First-principles data

r2SCAN+rVV10 run on CsPd2Cl5 [No. 62] finished: electron mass (along a) = 1.3 m_e, electron mass (along b) = 6.0 m_e, electron mass (along c) = 16 m_e
r2SCAN run on KZnGaF6 [No. 74] finished: electron mass (along b) = 0.52 m_e, electron mass (along a) = 0.53 m_e, electron mass (along c) = 0.53 m_e
r2SCAN run on PaRhSbH [No. 156] finished: electron mass (in the ab plane) = 2.1 m_e, electron mass (along c) = 4.1 m_e
r2SCAN+U run on BaCaCrF7 [No. 13] finished: electron mass (at 31° from [10−1]) = 12 m_e, electron mass (at 29° from [101]) = 16 m_e, electron mass (along b) = 25 m_e
r2SCAN run on NaBe2(BO3)F2 [C2] finished: electron mass (at 3° from the normal to the bc plane) = 0.55 m_e, electron mass (at 3° from c) = 0.65 m_e, electron mass (along b) = 0.66 m_e
r2SCAN run on Rb2Cu2TiS4 [No. 132] finished: electron mass (in the ab plane) = 0.99 m_e, electron mass (along c) = 2.6 m_e
r2SCAN+rVV10 run on BaCaSnSb2 [Cmc21] finished: electron mass (along a) = 0.23 m_e, electron mass (along b) = 0.63 m_e, electron mass (along c) = 0.87 m_e
r2SCAN run on LiNd2HO3 [No. 71] finished: electron mass (along a) = 0.42 m_e, electron mass (along b) = 0.49 m_e, electron mass (along c) = 0.89 m_e
r2SCAN run on W11MoO36 [Pmmm] finished: electron mass (along a) = 0.20 m_e, electron mass (along c) = 0.57 m_e, electron mass (along b) = 1.7 m_e
r2SCAN+rVV10 run on Rb2Te5 [No. 12] finished: electron mass (at 28° from the normal to the bc plane) = 0.079 m_e, electron mass (at 28° from c) = 2.0 m_e, electron mass (along b) = 2.5 m_e
r2SCAN+rVV10 run on Rb2Ac2HfS6 [C2/m] finished: electron mass (along b) = 0.52 m_e, electron mass (at 5° from [101]) = 0.73 m_e, electron mass (along [10−1]) = 2.0 m_e
r2SCAN+rVV10 run on YInSeS [No. 187] finished: electron mass (in the ab plane) = 0.52 m_e, electron mass (along c) = 0.78 m_e
r2SCAN+rVV10 run on P [P-3m1] finished: electron mass (in the ab plane) = 0.22 m_e, electron mass (along c) = 0.68 m_e; vs measured: P (black phosphorus, Cmce): electron mass = 0.362 m_e (single crystal, cyclotron mass, field perpendicular to ab plane, 1.3-3.2 meV, cyclotron resonance); P (orthorhombic black phosphorus, Cmce): electron mass = 0.047 m_e (single crystal, along c, time-resolved ARPES)
r2SCAN run on Hf2ON2 [No. 1] finished: electron mass (at 6° from the normal to the bc plane) = 0.37 m_e, electron mass (at 3° from b) = 0.69 m_e, electron mass (at 7° from the normal to the ab plane) = 1.1 m_e
r2SCAN+rVV10 run on Sr2GaAsTe5 [No. 36] finished: electron mass (along a) = 0.15 m_e, electron mass (along c) = 0.37 m_e, electron mass (along b) = 0.87 m_e
r2SCAN run on Ba2HfOS3 [No. 71] finished: electron mass (along c) = 0.39 m_e, electron mass (along b) = 0.62 m_e, electron mass (along a) = 1.9 m_e